Calculated properties

According to HSE06, Ir2NiGa (space group P4/mmm) has a bulk elastic modulus of 279 GPa.
At the r2SCAN level, Ga2BP3 (space group P3m1) shows a mean atomic volume of 17.3 Å3/atom.
According to r2SCAN+D3(BJ), InTe (space group P-6m2) has a heat of formation of -0.45 eV per atom. Experimentally, InTe (I4/mcm) has a formation enthalpy of -71.2 kJ/mol (298.15 K, direct synthesis in a calorimetric bomb).
According to r2SCAN, Sc2RuNi (space group P4/mmm) has a Drude plasma energy ħω_p averaged over directions of 4.317 eV, a basal-plane Drude plasma energy ħω_p of 3.929 eV, a free-carrier plasma energy in the c direction of 5.005 eV, a (ρλ)_avg over directions of 16.39 10⁻¹⁶ Ω m², an in-plane ρ_0 × λ (⊥ c) of 18.09 10⁻¹⁶ Ω m² and a (ρλ)_c of 13.80 10⁻¹⁶ Ω m².
At the SevenNet-0 (machine-learned potential) level, ZrPt2Cu (space group I4/mmm) shows a G_H of 37.46 GPa, a VRH Young's modulus of 105.8 GPa, a C11 of 224.1 GPa, a C12 of 197.8 GPa, a C13 of 173.8 GPa and a C33 of 287.7 GPa.
At the PBEsol level, HfSnS2 (space group R-3m) shows a bulk elastic modulus of 59 GPa.
At the HSE12 level, CaScCu2Si2 (space group P-3m1) shows a computed energy band gap of 0.00 eV.
According to PBEsol, L10 AgPd (space group P4/mmm) (1 + 1 superlattice) has a density of states within about 0.4 eV of the Fermi energy of 0.615 states/eV per atom, a Drude plasma energy ħω_p averaged over directions of 6.884 eV, a basal-plane Drude plasma energy ħω_p of 7.088 eV, a free-carrier plasma energy in the c direction of 6.459 eV, a (ρλ)_avg over directions of 9.087 10⁻¹⁶ Ω m² and an in-plane ρ_0 × λ (⊥ c) of 8.202 10⁻¹⁶ Ω m².
At the HSE06 level, Ti2Sn3S4Se6 (space group P3m1) shows a computed energy band gap of 0.45 eV.
According to rSCAN, V4PdZn (space group P4/mmm) (on the lattice of V4NiZn) has a density of states within about 0.2 eV of the Fermi energy of 0.902 states/eV per atom.
At the r2SCAN level, ordered TaW0.5Mo0.5 (space group Fm-3m) shows a ρ_calc of 15.94 g cm⁻³, an avg. NN distance r_NN of 2.790 Å, an a-axis lattice constant of 6.443 Å and a Mo-site bond length averaged over the 8 nearest neighbours of 2.790 Å.
According to PBEsol, PbCdSn2Sb4 (space group I-4) has a heat of formation of 0.13 eV per atom.
At the LDA level, Sc3Bi2S (space group Immm) shows a heat of formation of -1.21 eV per atom.
According to r2SCAN+D3(BJ), ordered Ta0.5Nb1.5Se (space group P4mm) has a computed energy band gap of 0.00 eV.
At the LDA level, LaYSe4 (space group C2/m) (remark: doubtful: it includes the strain energy of another functional's geometry) shows a heat of formation of -1.62 eV per atom.
At the r2SCAN level, CoPt2Sn (space group P4/mmm) (on the lattice of RhPt2Sn) (remark: without LO-TO splitting) shows a highest Γ-point phonon frequency of 186 cm^-1.
According to HSE06, LaHf2Cd3In6 (space group C2/m) has a mean atomic volume of 23.1 Å3/atom.
According to SevenNet-0 (machine-learned potential), HfCu3 (space group Pm-3m) (on the lattice of VCu3) (remark: without LO-TO splitting) has a highest Γ-point phonon frequency of 272 cm^-1.
According to EAM (force field), W2NiAl3 (space group R-3m) (remark: doubtful: it relaxed to a cell whose proportions differ from the given one's by over 8%) has a lowest zone-centre optic mode frequency (negative when imaginary) of 69.14 cm^-1.
At the LDA level, rhombohedral LaAlO3 (space group R-3c) (remark: doubtful: it includes the strain energy of another functional's geometry) shows a heat of formation of -3.73 eV per atom. As measured, it has a formation enthalpy of -3588 kJ/mol for La2Al2O6 (298 K).
According to LDA, ZrNb2ReS8 (space group P3m1) (-1.6% biaxial strain in the (0001) plane) (remark: doubtful) has a net spin moment of 0.00 Bohr magnetons per atom.
At the PBEsol level, Mo4B2SnGe (space group P-6m2) shows a heat of formation of -0.23 eV per atom.
At the WC level, Mg3AgZn2 (space group P4/mmm) shows a density of states within about 0.2 eV of the Fermi energy of 0.292 states/eV per atom, a Drude plasma energy ħω_p averaged over directions of 7.704 eV, a basal-plane Drude plasma energy ħω_p of 7.915 eV, a free-carrier plasma energy in the c direction of 7.262 eV, a (ρλ)_avg over directions of 10.23 10⁻¹⁶ Ω m² and an in-plane ρ_0 × λ (⊥ c) of 9.793 10⁻¹⁶ Ω m².
According to optPBE-vdW, LaScCu2O2Te2 (space group P4mm) has an electron band mass of 0.94 m_e.